- Nb3Te4 (P63/m): DFT (PBEsol) bulk modulus 69 GPa [lab value: bulk modulus = 70 GPa (synchrotron powder X-ray diffraction in a diamond anvil cell)]
- ordered Mg$_{0.25}$Zn$_{0.75}$O (Cm, monoclinic), +1% uniaxial strain along [001], other dimensions held: DFT (PBE) mean electron effective mass 0.21 electron masses
- TiTaO4 (P-4m2): SevenNet-l3i5 (machine-learned potential) lowest optical phonon at the zone centre (negative if imaginary) -81.13 cm⁻¹
- Ta$_5$C$_3$ (P6$_3$/mcm, hexagonal): PET-OMat-S (machine-learned potential) volume 12.7 Å³ per atom
- ordered CaZr$_{0.5}$Ti$_{0.5}$O$_3$ (P4/mmm, tetragonal): DFT (PBE) (remark: doubtful) mean electron effective mass 0.67 electron masses
- ordered In$_{0.5}$Al$_{0.5}$P (P-4m2, tetragonal), -1% uniaxial strain along [001]: DFT (PBE) mean electron effective mass 0.17 electron masses
- WS2, sheet, -1% biaxial strain in its plane: DFT (PBEsol) lowest optical phonon at the zone centre (negative if imaginary) 297.1 cm⁻¹
- Fe6Ga2C (P4/mmm), -2.4% biaxial strain in the (100) plane: DFT-LDA net magnetic moment 1.10 μB per atom
- TiCrC (R3m): DFT (PBEsol) volume 11.0 Å³ per atom
- Si3C2 (R3m): rev-vdW-DF2 volume 11.9 Å³ per atom
- B11 TiCu: WC (remark: doubtful: it includes the strain energy of another functional's geometry) formation energy -0.15 eV per atom [lab value: formation enthalpy = -19.2 kJ/mol, or -0.0995 eV/atom (powder, high-temperature calorimetry)]
- CrSBr, isolated sheet, +1.2% uniaxial strain in its plane, at right angles to a shortest lattice vector: PBEsol+U ionization potential 6.46 eV